Calculated properties

- LiIrAl2 (Fm-3m): DFT (r2SCAN) mean atomic volume 13.5 Å^3/atom; vs observed: volume 13.54 Å³/atom (diffraction)
- Rb3Na2ZnF9 (P-3m1): DFT (r2SCAN) mean atomic volume 15.4 Å^3/atom
- Cs2SnO2 (P212121): r2SCAN+rVV10 mean atomic volume 26.8 Å^3/atom
- monoclinic LaPu2O6 (Cm): r2SCAN+U mean atomic volume 13.6 Å^3/atom
- RbLiTl2Se2 (Pmc21): r2SCAN+rVV10 mean atomic volume 29.8 Å^3/atom
- ScRhO3 (P21/c): DFT (r2SCAN) mean atomic volume 10.4 Å^3/atom
- tetragonal Mn2CoIr9 (P4/mmm): DFT (r2SCAN) mean atomic volume 13.8 Å^3/atom
- tetragonal ZrRhPd2 (P4/mmm): DFT (r2SCAN) mean atomic volume 15.7 Å^3/atom
- monoclinic KB4O6F (Cc): DFT (r2SCAN) mean atomic volume 11.9 Å^3/atom
- LaInO3 (P21/m): DFT (r2SCAN) mean atomic volume 16.3 Å^3/atom; vs observed: LaInO3 (Pnma): volume 13.97 Å³/atom (295 K, diffraction)
- Ca2RuP4 (P21/c): DFT (r2SCAN) mean atomic volume 19.3 Å^3/atom
- orthorhombic Y12Cu5In (Immm): DFT (r2SCAN) mean atomic volume 26.0 Å^3/atom
- monoclinic CrV2Te3Se (Cm): DFT (r2SCAN) mean atomic volume 23.5 Å^3/atom
- rhombohedral PbZr4S8 (R-3m): r2SCAN+rVV10 mean atomic volume 24.6 Å^3/atom
- tetragonal Ti3Ni12Sb (P4/mmm): DFT (r2SCAN) mean atomic volume 11.7 Å^3/atom
- Bi2SiO5 (Pnma): DFT (r2SCAN) mean atomic volume 14.4 Å^3/atom
- K3NaNp2O6 (C2/c): DFT (r2SCAN) mean atomic volume 16.6 Å^3/atom
- tetragonal SrY4Al5 (P4/mmm): DFT (r2SCAN) mean atomic volume 24.6 Å^3/atom
- Y2Ir5AlB2 (P4/mbm): DFT (r2SCAN) mean atomic volume 14.3 Å^3/atom
- tetragonal WFeRhIr (I-4m2): DFT (r2SCAN) mean atomic volume 13.9 Å^3/atom
- rhombohedral Te (R-3m): r2SCAN+rVV10 mean atomic volume 31.9 Å^3/atom; vs observed: Te (P3121): volume 33.94 Å³/atom (diffraction)
- tetragonal Mg2PtAu (P4/mmm): DFT (r2SCAN) mean atomic volume 16.5 Å^3/atom
- orthorhombic Ca3Pd2Zn3 (Cmcm): DFT (r2SCAN) mean atomic volume 21.6 Å^3/atom
- orthorhombic ScZrCu10 (Pmmm): DFT (r2SCAN) mean atomic volume 13.6 Å^3/atom